Within PET-OMat-S (machine-learned potential), ordered Y2Si0.5Ge0.5S (Cmmm, No. 65) (remark: without LO-TO splitting) is found to have a maximum zone-center phonon frequency (no LO-TO splitting) of 294 cm⁻¹.

Within SevenNet-0 (machine-learned potential), BaMgIn3 (I-4m2, No. 119) (uniaxial strain ε = +0.75% along [100]) is found to have a volume of 30.7 Å3/atom.

Au3PSe4 (Pmn2_1, No. 31) was studied in PET-OMAD-S (machine-learned potential) (remark: without LO-TO splitting), where its maximum zone-center phonon frequency (no LO-TO splitting) equals 362 cm⁻¹.

Within PBE0, Sr2SnO4 (P21/c) is found to have a calculated bandgap energy of 4.81 eV. Measurements on Sr2SnO4 (Cmce) find an optical gap of 4.6 eV (roughly, at an unstated temperature, by optical absorption).

PdAu2F5 (C2/m, No. 12) (uniaxial strain ε = -1% along [100]) was studied in r2SCAN+D3(BJ), where its a equals 6.526 Å, its c lattice constant equals 4.207 Å, its mass per unit volume equals 8.130 g/cm^3, its mean nearest-neighbor separation equals 2.036 Å and its mean transverse normal strain equals 0.413 %.

Within DFT-PBEsol, ordered In0.25Al0.75Sb0.25As0.75 (P1, No. 1) is found to have an isotropic shear modulus μ (Hill approximation) of 32.92 GPa, a Hill-averaged Young's modulus of 84.00 GPa, a polycrystalline Poisson's ratio ν (Hill average) of 0.276, an estimated Vickers hardness (empirical correlation) of 4.970 GPa and a longitudinal wave velocity of the polycrystalline aggregate of 4.916 km/s.

C6H7BrO3 (P1, No. 1) was studied in DFT (LDA), where its calculated smallest direct gap equals 4.414 eV.

Mg2YbWO6 (R3) was studied in DFT-r2SCAN, where its effective mass of electrons equals 1.98 mₑ.

Within DFT-r2SCAN, LuCuSSe (C2/m, No. 12) is found to have a hole effective mass m_h* harmonically averaged over directions of 0.401 mₑ.

Mn3Sn (Fm-3m, No. 225) (uniaxial strain ε = -4.5% along [001]) was studied in PET-OMat-S (machine-learned potential) (remark: not the ground state), where its volume equals 13.7 Å3/atom. Measurements on unstrained Mn3Sn (P63/mmc) find a volume of 15.77 Å³/atom (diffraction).

Within DFT-r2SCAN, Pd9NiSb2 (P4/mmm) is found to have a volume of 15.6 Å3/atom.

Within DFT-PBEsol, ordered Sn0.25Ge0.75Te (Pmmm, No. 47) (P = 1 GPa) is found to have a volume of 26.6 Å3/atom.